Calculations on LiGeVO$_4$ (space group #74) with r2SCAN+U yield a shear modulus of 82 GPa and a Young's modulus of 212 GPa.
With DFT-HSE06, we obtain for rock salt MgS a calculated least direct gap of 4.86 eV, a density of 2.67 g/cm³ and an energy above competing phases of -801 meV/atom. As measured, it has a density of 2.68 g/cm³ (cubic, 298 K).
With DFT-r2SCAN, we obtain for Co2Zn (space group P43212) a largest atomic moment of 1.95 μB, a magnetisation of 1.16 T, a size of the spin polarisation at Fermi level of 46 % and a lead of parallel spins over the best other order of 108 meV per magnetic atom.
Calculations on the PdBi(20$\bar{2}$1) surface (space group #194) with r2SCAN+rVV10 (remark: perhaps lowered by a distortion) yield a surface energy of 0.91 J/m2.
Calculations on low-pressure Mg$_3$BN$_3$ with DD-r2SCANH yield a calculated band gap of 3.53 eV.
With DFT-r2SCAN, we obtain for RbBa$_4$Nb$_{13}$O$_{22}$ (space group #107) a shear modulus of 102 GPa and a Young's modulus of 257 GPa.
With a learned potential, on slabs that it relaxed and DFT didn't, we obtain for InTaS$_2$ (space group #187) a mean surface energy of the equilibrium shape, from slabs that a learned potential relaxed and DFT didn't of 0.87 J/m², a share of the equilibrium shape on its main form of face, from slabs that a learned potential relaxed and DFT didn't of 33 %, a flatness of the equilibrium shape, from slabs that a learned potential relaxed and DFT didn't of 2.14, an elongation of the equilibrium shape, from slabs that a learned potential relaxed and DFT didn't of 1 and a sphericity of the equilibrium shape, from slabs that a learned potential relaxed and DFT didn't of 0.88.
With DFT-r2SCAN, we obtain for Ti$_2$Fe$_3$Si (space group #194) a formation energy of -0.48 eV/atom. Measurements on Ti2Fe3Si (alloy, P63/mmc) find a formation enthalpy of -335.4 kJ/mol (isoperibolic calorimetry).
With r2SCAN+rVV10, we obtain for CdInPSe (space group R3m) a bulk modulus of 62 GPa.
With DFT-r2SCAN, we obtain for Ag$_2$Mg$_{29}$GeO$_{32}$ (space group #65) a density of 4.06 g/cm³, an energy above competing phases of 81 meV/atom and a cohesive energy of 5.06 eV/atom.
With r2SCANh, we obtain for Ca15Zn4BeO20 (space group P1) a net magnetic moment of 0.00 μB/atom.
With r2SCAN+U+rVV10, we obtain for BiFeO3 (space group R-3) a formation energy of -1.46 eV/atom.
With r2SCANh, we obtain for Zn16RuSi15N32 (space group P1) a volume of 10.3 Å³/atom.
Calculations on CaBiO$_2$Cl (space group #107) with r2SCAN+rVV10 yield a density of 5.78 g/cm³, an energy above competing phases of 19 meV/atom and a cohesive energy of 4.63 eV/atom.
With DFT-r2SCAN, we obtain for ZrSiSe (space group P4/nmm) a bulk modulus of 80 GPa. As measured, it has a bulk modulus of 80 GPa (tetragonal P4/nmm, 298 K, Birch-Murnaghan fit, B0' = 16, high-pressure synchrotron XRD).
With DFT-r2SCAN, we obtain for BeGa$_2$SnP$_4$ (space group #82) a net magnetic moment of 0.00 μB/atom.
Calculations on RuSi (space group I4/mmm) with DFT-r2SCAN yield a net magnetic moment of 0.00 μB/atom.
With r2SCAN+rVV10, we obtain for ordered Bi$_2$Se$_{1.5}$S$_{1.5}$ (space group #26) a formation energy of -0.44 eV/atom.
With derived from HSE06, and from the study of self-trapping (r2SCAN, with the carrier's self-interaction removed), with any spin-orbit correction, we obtain for Ba2Sr(O2)3 (space group C2/m) a calculated band gap, with any spin-orbit shift, less the depth of the self-trapped hole's level of 1.68 eV.
Calculations on Mg$_{12}$C$_{15}$H$_{16}$I$_8$Br$_{16}$ (space group #1) with DFT-r2SCAN yield a density of 3.44 g/cm³, an energy above competing phases of 34 meV/atom and a cohesive energy of 3.91 eV/atom.
With DFT-r2SCAN, we obtain for the GeMo$_2$O$_6$(1 0 1) surface (space group #136) a surface energy of 1.62 J/m2.
Calculations on NbMo$_3$O$_{11}$ (space group #11) with r2SCAN+U+rVV10 (remark: the magnetic order is undecided) yield a largest atomic moment of 0.57 μB, a magnetisation of 0.05 T and a lead of parallel spins over the best other order of 0.0 meV per magnetic atom.
With DFT-r2SCAN, we obtain for Hf$_5$W$_3$O$_{19}$ (space group #5) a bulk modulus of 129 GPa.
Calculations on the RbTaTeO$_6$(3 0 1) surface (space group #74) with DFT-r2SCAN (remark: may be polar) yield a surface energy of 1.24 J/m2.
Calculations on Zr4W3Re5 (space group Pm) with DFT-r2SCAN yield a net magnetic moment of 0.00 μB/atom.
Calculations on LaPa3N4 (space group P4/nmm) (no spin) with DFT-r2SCAN yield a volume of 15.8 Å³/atom.
Calculations on the LaPtGa$_2$(0 1 0) surface (space group #63) with DFT-r2SCAN yield a work function of 2.52 eV.
With DFT-r2SCAN, we obtain for CrB2 (space group Pbam) a formation energy of -0.15 eV/atom. In experiments on CrB2 (P6/mmm), the formation enthalpy is -125.4 kJ/mol, or -0.43323 eV/atom (298 K).
Calculations on PaTi30C31 (space group R-3) with DFT-r2SCAN yield a formation energy of -0.93 eV/atom.
Calculations on the Re$_3$B$_4$(10$\bar{1}$0) surface (space group #194) with DFT-r2SCAN yield a work function of 4.91 eV.
Calculations on LiCa$_2$Mg$_2$AlN$_4$ (space group #12) with DFT-r2SCAN yield a volume of 12.2 Å³/atom.
Calculations on the (001) surface of BiInSe2 (space group P21/m) with r2SCAN+rVV10 yield an ionization energy of 4.06 eV.